Formula; Symmetry; System; Functional; Remark; Electron affinity [eV]; expt.
HfS2; P63mc; freestanding sheet, 1-layer-thick film; DFT (PBE); -; 5.25; -
Janus PtSSe; P3m1; sheet, 2 layers; r2SCAN meta-GGA; doubtful; 5.47; -
GaAlNP; R3m; (11-20) surface, 3.5 Å film; DFT (PBE); -; 4.07; -
Sb2Te3; Pnma; freestanding sheet, layer count 2; DFT-LDA; -; 4.37; -
RbAuO2; Cmcm; (100) surface, 4.7 Å slab; HSE06@PBE; -; 0.98; -
ordered AlP0.4As0.6; R3m; (11-20) surface, 8.0 Å slab; RPBE; -; 4.15; -
ordered Cd0.5Hg0.5S; P3m1; (11-20) surface, 6.3 Å slab; HSE06@PBE; -; 4.12; -
wurtzite CdS; -; (10-10) surface, 3.6 Å slab; revPBE; -; 3.45; CdS (P63mc): electron affinity 4.8 eV (single crystal, photoemission)
Ga4AlAs5; Cm; (010) surface, 8.2 Å film; PBE0@PBE; -; 3.39; -
In2GaSe3; -; freestanding sheet; DFT (PBE); doubtful; 4.43; -
α-MgH2; P42/mnm; (001) surface, 9.0 Å film; DFT (PBE); -; 2.05; -
ordered Sn0.5Si0.5O2; Cmmm; (010) surface, 6.4 Å slab; DFT (PBEsol); -; 5.89; -
HfSSe; -; sheet; rev-vdW-DF2; -; 5.14; -
K5Ca2Bi3; I4/mmm; (100) surface, 11.3 Å slab; DFT (PBE); -; 2.57; -
LaSi2NbO8; I-4m2; (100) surface, 3.4 Å slab; optB88-vdW; -; 5.59; -
GaSe; -; freestanding sheet; DFT (PBEsol); -; 3.79; -